Computed values

Within MACE-MPA-0 (machine-learned potential), WPd<sub>8</sub> (space group I4/mmm) (remark: without LO-TO splitting) is found to have a maximum zone-center phonon frequency (no LO-TO splitting) of 199 cm⁻¹.
BeHg<sub>6</sub>Te<sub>7</sub> (space group R3) was studied in r2SCAN (remark: without LO-TO splitting), where its maximum zone-center phonon frequency (no LO-TO splitting) equals 394 cm⁻¹.
Within MACE-MPA-0 (machine-learned potential), TiNi<sub>6</sub>Sb (space group P4/mmm) (remark: without LO-TO splitting) is found to have a maximum zone-center phonon frequency (no LO-TO splitting) of 268 cm⁻¹.
Within PET-OMAD-S+D3(BJ) (machine-learned potential), Cs<sub>5</sub>AuCl<sub>4</sub> (space group C2/m) (remark: without LO-TO splitting) is found to have a maximum zone-center phonon frequency (no LO-TO splitting) of 134 cm⁻¹.
HfFe4Zn2Ge (space group P4/mmm) was studied in PBEsol (remark: doubtful: it relaxed to a cell whose proportions differ from the given one's by over 8%; without LO-TO splitting), where its maximum zone-center phonon frequency (no LO-TO splitting) equals 298 cm⁻¹.
Al4Pb (space group P-3m1) was studied in PBEsol (remark: without LO-TO splitting), where its maximum zone-center phonon frequency (no LO-TO splitting) equals 309 cm⁻¹.
BaLa<sub>4</sub>Y<sub>4</sub> (space group I4/mmm) was studied in PBEsol (remark: without LO-TO splitting), where its maximum zone-center phonon frequency (no LO-TO splitting) equals 116 cm⁻¹.
Within SevenNet-0 (machine-learned potential), Ag2CuIn2 (space group I4/mmm) (remark: without LO-TO splitting) is found to have a maximum zone-center phonon frequency (no LO-TO splitting) of 144 cm⁻¹.
CaPt<sub>2</sub>AlGa (space group P4/nmm) was studied in r2SCAN (remark: without LO-TO splitting), where its maximum zone-center phonon frequency (no LO-TO splitting) equals 331 cm⁻¹.
Fe<sub>3</sub>Zn (space group Immm) was studied in MACE-MPA-0 (machine-learned potential) (remark: without LO-TO splitting), where its maximum zone-center phonon frequency (no LO-TO splitting) equals 256 cm⁻¹.
Within EAM (force field), Zr<sub>3</sub>Co<sub>2</sub>Cu (space group P4/mmm) (remark: without LO-TO splitting) is found to have a maximum zone-center phonon frequency (no LO-TO splitting) of 225 cm⁻¹.
AgCo<sub>2</sub>AlTe<sub>4</sub> (space group I-42m) was studied in MACE-MPA-0 (machine-learned potential) (remark: not the ground state; without LO-TO splitting), where its maximum zone-center phonon frequency (no LO-TO splitting) equals 283 cm⁻¹.
Within r2SCAN+D3(BJ), CS<sub>2</sub> (carbon disulfide) (space group Pnma) (remark: without LO-TO splitting) is found to have a maximum zone-center phonon frequency (no LO-TO splitting) of 1567 cm⁻¹. In experiments on CS2 (Cmce), the highest zone-centre phonon is 1530 cm⁻¹ (ATR infrared).
NaCdF<sub>3</sub> (space group Pm-3m) was studied in PBEsol+D3(BJ) (remark: without LO-TO splitting), where its maximum zone-center phonon frequency (no LO-TO splitting) equals 476 cm⁻¹.
Within PBEsol, RbHSe (space group P21/m) (remark: without LO-TO splitting) is found to have a maximum zone-center phonon frequency (no LO-TO splitting) of 2277 cm⁻¹.
MoCr4Zn (space group F-43m) was studied in PBEsol (remark: without LO-TO splitting), where its maximum zone-center phonon frequency (no LO-TO splitting) equals 420 cm⁻¹.
MgCuSb2 (space group P4/nmm) was studied in PET-OMat-S (machine-learned potential) (remark: without LO-TO splitting), where its maximum zone-center phonon frequency (no LO-TO splitting) equals 186 cm⁻¹.
Within PBEsol, Co<sub>2</sub>Pd<sub>2</sub>Ni (space group I4mm) (remark: without LO-TO splitting) is found to have a maximum zone-center phonon frequency (no LO-TO splitting) of 267 cm⁻¹.
Within PET-OMat-S (machine-learned potential), Sc<sub>2</sub>Rh<sub>4</sub>ZnSn (space group R-3m) (remark: without LO-TO splitting) is found to have a maximum zone-center phonon frequency (no LO-TO splitting) of 244 cm⁻¹.
fluorite-type titanium hydride (uniaxial [110] strain of +1%) was studied in r2SCAN (remark: doubtful: the cells may differ in a second way, such as a distortion that only some of them made, so their differences needn't come from the stated change; without LO-TO splitting), where its maximum zone-center phonon frequency (no LO-TO splitting) equals 1399 cm⁻¹.
C8H18N2Se4 (space group C2/m) was studied in SevenNet-0+D3(BJ) (machine-learned potential) (remark: doubtful: it relaxed to a cell whose proportions differ from the given one's by over 8%; without LO-TO splitting), where its maximum zone-center phonon frequency (no LO-TO splitting) equals 3136 cm⁻¹.
HfV4C5 (space group R-3m) was studied in SevenNet-l3i5 (machine-learned potential) (remark: without LO-TO splitting), where its maximum zone-center phonon frequency (no LO-TO splitting) equals 685 cm⁻¹.
Within SevenNet-l3i5 (machine-learned potential), K<sub>3</sub>SiCl<sub>7</sub> (space group P4/mbm) (remark: without LO-TO splitting) is found to have a maximum zone-center phonon frequency (no LO-TO splitting) of 422 cm⁻¹.
LaP<sub>2</sub> (lanthanum diphosphide) (space group Fm-3m) was studied in HSEsol (remark: without LO-TO splitting), where its maximum zone-center phonon frequency (no LO-TO splitting) equals 201 cm⁻¹.